r²SCAN+D4 run on TlLiZn3O4 [Cm] finished: hole mass (harmonic mean over directions) = 0.875 m_e
HSE06 run on ZrCu2Ga [P63/mmc] finished: calculated band gap = 0.00 eV
r2SCAN run on Sc2AlInO6 [P21/c] finished: lowest optical phonon at the zone centre (negative if imaginary) = 90.79 cm⁻¹, mean electronic relative permittivity = 4.316, long-wavelength refractive index (mean over directions) = 2.077
PET-MAD-S 1.6 (machine-learned potential) run on KLiTa2O6 [Pmm2] finished: volume = 12.6 Å³/atom
WC run on RbLiSeO4 [F-43m] (remark: doubtful) finished: hole mass (harmonic mean over directions) = 2.422 m_e
r2SCAN run on RbCl2 [I4/mmm] finished: volume = 35.3 Å³/atom
PET-OMat-S (machine-learned potential) run on TiPdS2 [P-6m2] finished: formation energy = -0.90 eV/atom
vdW-DF2 run on Sc2CF2 [R-3m] finished: bulk modulus = 61 GPa
r²SCAN+D3(BJ) run on HfSnSe3S [Cm] (remark: doubtful) finished: mean electron effective mass = 0.51 m_e
HSE06+D3 run on B2BrI5 [Pm], pressurized to 4 GPa finished: volume = 29.7 Å³/atom
PBEsol run on CaCO3 [C2/m] finished: volume = 11.7 Å³/atom; vs lab value: CaCO3 (R-3c): volume = 12.26 Å³/atom (diffraction)
OFR2 run on Tl3AsSe3 [R3m], pressurized to 1 GPa finished: volume = 27.4 Å³/atom; vs lab value: Tl3AsSe3 (R3m) at ambient pressure: volume = 28.50 Å³/atom (diffraction)
PBEsol run on BaZrO3 [I4/mcm], +1.5% biaxial strain in the (001) plane finished: static dielectric constant = 105.0; vs lab value: unstrained BaZrO3 (cubic perovskite, Pm-3m): static permittivity = 43
PBEsol run on BiGaO3 [R3c] finished: calculated smallest direct gap = 3.262 eV
r²SCAN+D3(BJ)-ATM run on Ca2Cd2AsS2Cl [Imm2] (remark: doubtful) finished: hole mass (harmonic mean over directions) = 1.089 m_e
HSE06 run on ZrWFe2 [P4/mmm] finished: net magnetic moment = 0.84 μB/atom
LDA run on W2Co [Fmmm] finished: density of states within about 0.2 eV of the Fermi level = 0.540 states/eV per atom, mean Fermi velocity = 4.918 10⁵ m/s
HSE06 run on Al4AsSb3 [I-42m], in the Ga4AsSb3 lattice finished: calculated smallest direct gap = 1.671 eV
AM05 run on BaAuSi [P63/mmc] finished: volume = 26.3 Å³/atom
HSE06 run on AuVO3 [Cm] finished: calculated smallest direct gap = 2.532 eV
r²SCANh run on TeP2O6F2 [P-3] finished: calculated band gap = 5.03 eV
HSE06 run on Y2PdZnO6 [R-3] finished: formation energy = -2.26 eV/atom
r²SCAN+D3(BJ) run on dolomite-type SrMgC2O6, (0001) biaxial strain, ε = +1% finished: energy relative to the unstrained cell = 1.399 meV/atom, mean in-plane stress, positive in tension = 1.971 GPa
optB88-vdW run on ZrTiTe4 [P2/m], under uniaxial strain of -3% in the [001] direction, other dimensions fixed (remark: doubtful) finished: density of states within about 0.2 eV of the Fermi level = 0.381 states/eV per atom